In the lab, unstrained SnTi2 (P63/mmc) shows a volume of 17.81 Å³/atom (diffraction). With PET-OMat-S (machine-learned potential), we obtain for SnTi<sub>2</sub> (P6<sub>3</sub>/mmc) (ε<sub>biax</sub> = +2.4% in the (10-10) plane) a mean atomic volume of 19.0 A^3/atom.
Calculations on Al<sub>2</sub>Ga<sub>3</sub>As<sub>2</sub>Sb<sub>3</sub> (I-4m2) with PBEsol yield a mean atomic volume of 26.4 A^3/atom.
With r2SCAN, we obtain for PdPt<sub>4</sub>FeP (P4/mmm) a mean atomic volume of 14.9 A^3/atom.
With CAM-B3LYP+SOC, we obtain for LuNaTe<sub>2</sub> (P6<sub>3</sub>/mmc) a mean atomic volume of 31.8 A^3/atom.
With CHGNet 0.3.0 (machine-learned potential), we obtain for Sn<sub>6</sub>S<sub>5</sub> (C2/m) (-1.6% strain applied along the [001] axis) (remark: doubtful: it relaxed to a cell whose proportions differ from the given one's by over 8%) a mean atomic volume of 26.0 A^3/atom.
With HSE06+D3(BJ), we obtain for C<sub>4</sub>H<sub>9</sub>As<sub>7</sub> (P2<sub>1</sub>/m) a mean atomic volume of 14.5 A^3/atom.
As measured, unstrained NbS (P-6m2) has a volume of 15.55 Å³/atom (diffraction). Calculations on NbS (P-6m2) (ε<sub>biax</sub> = +1% in the (10-10) plane) with r2SCAN yield a mean atomic volume of 15.8 A^3/atom.
With SevenNet-0 (machine-learned potential), we obtain for Ni<sub>3</sub>PdGeSi<sub>3</sub> (R3) (-1% strain applied along the [11-20] axis) a mean atomic volume of 12.5 A^3/atom.
Calculations on Cu<sub>3</sub>ClI<sub>2</sub> (Imm2) with PBEsol+D3(BJ) yield a mean atomic volume of 23.4 A^3/atom.
Calculations on InSc<sub>2</sub>Y<sub>3</sub>N<sub>6</sub> (Pmm2) with r2SCAN yield a mean atomic volume of 13.3 A^3/atom.
With r²SCAN+rVV10, we obtain for MnCa<sub>2</sub>Cl<sub>6</sub> (R-3) a mean atomic volume of 25.7 A^3/atom.
With PET-OMat-S (machine-learned potential), we obtain for CoNiB2 (Amm2) a mean atomic volume of 7.9 A^3/atom.
With SevenNet-0 (machine-learned potential), we obtain for In<sub>3</sub>HgSr (I4mm) a mean atomic volume of 29.3 A^3/atom.
With PET-MAD-S 1.6 (machine-learned potential), we obtain for Ta<sub>2</sub>TiGe<sub>2</sub> (P4/mbm) a mean atomic volume of 16.2 A^3/atom.
With PET-MAD-S 1.6 (machine-learned potential), we obtain for Ta4Mo3Ir (Pmmm) (+0.8% biaxial strain in the (001) plane) a mean atomic volume of 16.7 A^3/atom.
Calculations on Al<sub>4</sub>CuNiRh<sub>2</sub> (Amm2) (pressurized to 10 GPa) with PBEsol yield a mean atomic volume of 12.2 A^3/atom.
With PBEsol, we obtain for Ti<sub>2</sub>W<sub>3</sub>Ta<sub>3</sub> (Immm) (pressurized to 4 GPa) a mean atomic volume of 16.2 A^3/atom.
Experiment gives unstrained MnB4 (C2/m) a volume of 7.33 Å³/atom (diffraction). With PBEsol, we obtain for MnB<sub>4</sub> (Immm) (ε<sub>biax</sub> = +1% in the (001) plane) a mean atomic volume of 7.3 A^3/atom.
With r2SCAN, we obtain for Sn<sub>2</sub>Ga<sub>4</sub>Ca<sub>3</sub> (C2/m) a mean atomic volume of 25.0 A^3/atom.
Calculations on GaNiCo<sub>2</sub> (P4/mmm) with LDA yield a mean atomic volume of 10.8 A^3/atom.
Calculations on Sc5Ag4Sn (P4/mmm) with r2SCAN yield a mean atomic volume of 20.5 A^3/atom.
Calculations on RuIr<sub>3</sub>O<sub>8</sub> (Immm) (+1% strain applied along the [100] axis) with HSE06 yield a mean atomic volume of 10.4 A^3/atom.
With vdW-DF-C09, we obtain for PtTi<sub>2</sub>Se<sub>6</sub> (C2/m) (pressurized to 6 GPa) a mean atomic volume of 19.7 A^3/atom.
Calculations on Rh<sub>5</sub>V<sub>4</sub>Nb (P4/mmm) (+2.4% strain applied along the [100] axis) with r2SCAN yield a mean atomic volume of 14.0 A^3/atom.
Experimentally, GaIr (Pm-3m) has a volume of 13.55 Å³/atom (diffraction). Calculations on GaIr (Pnma) with PET-OMAD-S (machine-learned potential) yield a mean atomic volume of 14.8 A^3/atom.
Calculations on CsRbAgBi (Ama2) with HSE06 yield a mean atomic volume of 43.1 A^3/atom.
Experiment gives TiNi (P21/m) a volume of 13.73 Å³/atom (diffraction). With vdW-DF-cx, we obtain for TiNi austenite a mean atomic volume of 13.1 A^3/atom.
With PBEsol, we obtain for Ni<sub>6</sub>Mn<sub>2</sub>Co (C2/m) a mean atomic volume of 10.7 A^3/atom.
With PBEsol, we obtain for Al<sub>4</sub>MoNb<sub>3</sub> (Fmm2) a mean atomic volume of 16.5 A^3/atom.
With PBEsol, we obtain for GaAuSr<sub>2</sub> (R3m) a mean atomic volume of 34.0 A^3/atom.
Calculations on Cd<sub>4</sub>MgS<sub>4</sub>Te (R3m) (-1.2% strain applied along the [0001] axis) with PBEsol yield a mean atomic volume of 25.8 A^3/atom.
With MACE-MPA-0 (machine-learned potential), we obtain for CoFeMn<sub>2</sub>C<sub>4</sub> (I-4) (-1.2% strain applied along the [001] axis) a mean atomic volume of 9.2 A^3/atom.